{"formula": "pyrite-type NiSe₂", "xc": "DFT (r2SCAN)", "remark": "in its own antiferromagnetic order", "magnetic moment [μB per atom]": 0.00}
{"formula": "tetragonal zircon BiVO₄", "sg": "#141", "xc": "DFT (r2SCAN)", "lattice constant a [Å]": 7.303, "lattice constant c [Å]": 6.441, "lab value": "a = 7.3, c = 6.457 Å (zircon)"}
{"formula": "chalcopyrite CuInTe₂", "xc": "SCAN", "bulk modulus [GPa]": 49, "lab value": "bulk modulus 45.4 GPa"}
{"formula": "rock-salt LaSb", "sg": "#225", "xc": "optB86b-vdW", "lattice constant a [Å]": 6.497, "lab value": "a = 6.49 Å (powder, X-ray diffraction)"}
{"formula": "BaV₂O₆·H₂O", "sg": "#19", "xc": "r2SCAN+rVV10, Reuss's bound, as under hydrostatic pressure", "bulk modulus [GPa]": 34}
{"formula": "C15 HoRh₂", "xc": "DFT (PBEsol)", "formation energy [eV per atom]": -0.75}
{"formula": "γ-CuBr", "sg": "F-43m", "xc": "AM05", "lattice constant a [Å]": 5.615, "lab value": "a = 5.692 Å (sphalerite, 300 K)"}
{"formula": "titanite-type CaSi₂O₅", "xc": "revPBE, Reuss's bound, as under hydrostatic pressure", "bulk modulus [GPa]": 147, "lab value": "bulk modulus 178.2 GPa (single crystal, single-crystal X-ray diffraction to 5.9 GPa)"}